Calculated properties

Calculations on an ultrathin sheet of SnPtS₂Se₂ [Pm] (2 layers thick) with GLLB-SC yield a calculated minimum direct band gap of 1.593 eV.
Calculations on ordered Al₀.₅In₀.₅N [R3m] with GLLB-SC yield a calculated minimum direct band gap of 1.877 eV. In experiments on Al0.5In0.5N (alloy, wurtzite, P63mc), the optical gap is 2.56 eV (film, sputtered on sapphire, degenerate n-type 10^20-10^21 cm-3, Burstein-Moss shifted).
Calculations on an ultrathin sheet of SnSb₂Se₂Te₂ [R3m] (1L nanosheet) with vdW-DF-cx yield a calculated minimum direct band gap of 0.481 eV.
With GLLB-SC, we obtain for the (11-20) surface of InGaP2 [P3m1] (8.0 Å film) a calculated minimum direct band gap of 3.057 eV. Experiment gives bulk InGaP2 (alloy, F-43m) a band gap of 1.9 eV (295 K).
With HSE06@PBE, we obtain for the (0 1 0) face of PbSnS₂ [Amm2] (film thickness 6.2 Å) (remark: doubtful) a calculated minimum direct band gap of 1.837 eV.
With DFT (LDA), we obtain for the (112̄0) face of Ge₄Si₃C [P3m1] (film thickness 9.4 Å) (remark: doubtful: the gap is so narrow that the bands may be crossed or inverted) a calculated minimum direct band gap of 0.176 eV.
With PBEsol+D3(BJ), we obtain for an ultrathin sheet of tetradymite-type Sb₂SeTe₂ (2 layers thick) a calculated minimum direct band gap of 0.453 eV. As measured, bulk Sb2SeTe2 (R-3m) has a band gap of 0.34 eV (296 K, optical transmission).
Calculations on the (11-20) surface of SnSi5 [P3m1] (7.9 Å film, hydrogen-capped) with revPBE yield a calculated minimum direct band gap of 1.254 eV.
Calculations on the (1 0 0) face of ordered Si₀.₅Ge₀.₅ [Imm2] (slab thickness 7.9 Å, H-passivated) with HSE06@PBE yield a calculated minimum direct band gap of 1.884 eV.
Calculations on the (112̄0) face of wurtzite cuprous chloride [P6₃mc] (film thickness 5.7 Å) with DFT-PBE yield a calculated minimum direct band gap of 2.165 eV. Measurements on bulk CuCl (F-43m) find a band gap of 3.3 eV (at the zone centre).
With HSE06@PBE, we obtain for the (1 1 1) face of lithia [Fm3̄m] (film thickness 15.9 Å) a calculated minimum direct band gap of 4.328 eV.
With HSE06@PBE, we obtain for AgTlSe [Pnma] a calculated minimum direct band gap of 1.182 eV.
With PBE+D3(BJ), we obtain for an ultrathin sheet of ZrSSe [P6₃mc] (1L nanosheet) a calculated minimum direct band gap of 1.162 eV.
With DFT-PBE, we obtain for a (10-10) film of CdTe (about 12 Å thick, with Se for the outermost Te) a calculated minimum direct band gap of 1.081 eV.
With GLLB-SC, we obtain for the (112̄0) face of w-boron nitride (film thickness 3.8 Å) a calculated minimum direct band gap of 4.978 eV. Experimentally, BN (hexagonal (layered), P63/mmc) has a smallest direct gap of 6.42 eV (film, 300 K, photocurrent excitation spectroscopy).
With HSE06@PBE, we obtain for HfSSe [P3m1] a calculated minimum direct band gap of 2.540 eV.